Calculated properties

Q: What does B3PW91 give for BiAs₇S₁₂ (#6) (biaxially strained by +1.6% in the (010) plane)?
A: The calculated E_g (direct) is 2.143 eV.

Task: estimate the hybrid DFT (HSE06) result for CaAl2S4 (I422) (-1.6% uniaxial strain along [100]).
Answer: calculated E_g (direct) 4.760 eV
In the lab, unstrained CaAl2S4 (Fddd) shows a band gap of 4.83 eV (single crystal, 13 K, optical absorption).

Task: estimate the DFT-PBEsol result for Au2MgSiSeTe3 (P1).
Answer: electron band mass 0.67 m_e

Q: What does MS-B86bl give for YAu₂SnAl (#129)?
A: The ΔE_f is -0.73 eV/atom.

Task: estimate the DFT-PBEsol result for Hf6Al2C (Fm-3m).
Answer: average DOS within approximately ±0.2 eV of the Fermi level 1.268 states/eV per atom

Task: estimate the DFT (LDA) result for ZrSnS₂Te₂ (#164) (remark: doubtful).
Answer: average DOS within approximately ±0.2 eV of the Fermi level 0.444 states/eV per atom

Q: What does DFT (r2SCAN) give for Zn₄O₃S (#121) (under uniaxial strain of +0.8% in the [110] direction)?
A: The volume per atom is 13.5 Å³/atom.

Q: What does DFT-PBEsol give for Cr₃WTi₂C₆ (#12) (under uniaxial strain of -3% in the [010] direction)?
A: The average DOS within approximately ±0.4 eV of the Fermi level is 0.636 states/eV per atom, the spin polarisation near the Fermi level is 25.84 %, the highest spin moment of any atom is 0.892 μ_B, the energy relative to the unstrained structure is 12.58 meV per atom and the uniaxial tensile stress (negative in compression) is -14.79 GPa.

Task: estimate the hybrid DFT (HSE06) result for InB3N2Sb2 (Pmm2) (on the lattice of InB3N2As2).
Answer: calculated band gap 0.26 eV

Q: What does SevenNet-l3i5 (machine-learned potential) give for La₂LuSn₂ (#71)?
A: The lowest zone-centre optic mode frequency (negative when imaginary) is 48.61 1/cm.

Q: What does optB86b-vdW give for Rb2AgRhCl6 (Fm-3m)?
A: The calculated band gap is 0.57 eV.

Task: estimate the vdW-DF-C09 result for TaMoNiAl (F-43m).
Answer: C44 83.94 GPa, Poisson's ratio (Voigt–Reuss–Hill average) 0.336, isotropic aggregate V_P 5.499 km/s, polycrystalline shear wave velocity 2.735 km/s and Debye temperature from elastic wave velocities 374.4 K

Task: estimate the rev-vdW-DF2 result for TiSe₃ (#63) (1 GPa).
Answer: volume per atom 20.9 Å³/atom

Task: estimate the MACE-MPA-0 (machine-learned potential) result for Ba₃CaTi₄O₁₀ (#139).
Answer: ΔE_f -2.94 eV/atom

Task: estimate the r²SCAN+rVV10 result for CrS2 (R3m).
Answer: unit-cell parameter a 3.038 angstrom, cell length c 18.25 angstrom, ρ 3.966 g/cm3 and mean NN distance 2.280 angstrom

Task: estimate the MACE-MPA-0 (machine-learned potential) result for KMg₄Bi₃ (#166).
Answer: bulk modulus K 20 GPa

Task: estimate the r²SCAN+rVV10 result for W2CrTe4Se2 (P3m1) (spins alternating (0001) planes).
Answer: magnetic moment per atom 0.00 μ_B/atom

Q: What does PET-OMat-S (machine-learned potential) give for Au₂MgGeS₄ (#31)?
A: The bulk modulus K is 14 GPa.

Q: What does MS2 give for ordered Mo₀.₇₅W₀.₂₅Te₂ (#44) (remark: doubtful)?
A: The electron band mass is 0.50 m_e.

Task: estimate the SG4 result for ordered SnS₀.₂Te₀.₈ (#44).
Answer: volume per atom 29.5 Å³/atom

Q: What does SevenNet-0 (machine-learned potential) give for MgTi₂C (#166)?
A: The C44 is 23.30 GPa, the Poisson's ratio (Voigt–Reuss–Hill average) is 0.306, the isotropic aggregate V_P is 6.098 km/s, the polycrystalline shear wave velocity is 3.224 km/s and the Debye temperature from elastic wave velocities is 430.6 K.

Task: estimate the hybrid DFT (HSE06) result for Pb₃Ge₇ (#119).
Answer: calculated band gap 0.00 eV

Q: What does TPSS give for beta-MoSi₂ (#180)?
A: The volume per atom is 13.3 Å³/atom.
Experimentally, MoSi2 (I4/mmm) has a volume of 13.42 Å³/atom (diffraction).

Q: What does DFT (r2SCAN) give for MgMn2Zn3S2Se4 (Cm)?
A: The ΔE_f is -1.02 eV/atom.

Q: What does DFT-PBEsol give for Ca₂Si₃O₈ (#12)?
A: The calculated E_g (direct) is 4.766 eV.

Q: What does SevenNet-0 (machine-learned potential) give for Mn₂Ge₄SeTe₅ (#12) (remark: not the ground state)?
A: The bulk modulus K is 42 GPa.

Q: What does DFT-PBEsol give for SiO₂ (#14) (biaxially strained by -2.25% in the (100) plane)?
A: The energy relative to the unstrained structure is 1.353 meV per atom and the half-trace of the in-plane stress tensor (compression negative) is -0.763 GPa.

Q: What does DFT (r2SCAN) give for Pd₃Ni₂AgIn₂ (#160)?
A: The unit-cell parameter a is 4.421 angstrom, the cell length c is 21.68 angstrom, the ρ is 10.51 g/cm3 and the mean NN distance is 2.685 angstrom.

Task: estimate the MACE-MPA-0 (machine-learned potential) result for Ir₅CuAl₄ (#123).
Answer: bulk modulus K 256 GPa

Q: What does DFT (r2SCAN) give for TiFePb₂O₆ (#225)?
A: The unit-cell parameter a is 7.812 angstrom, the ρ is 8.556 g/cm3 and the mean NN distance is 2.107 angstrom.

Task: estimate the mBEEF result for LiScPdGe (P-43m) (remark: doubtful: it includes the strain energy of another functional's geometry).
Answer: energy relative to the ordered F4̄3m structure 252.6 meV per atom

Task: estimate the DFT-PBEsol result for SrCoGaO6 (P312) (remark: doubtful: the run may have ended in a false, metastable or unconverged electronic or spin state).
Answer: magnetic moment per atom 0.04 μ_B/atom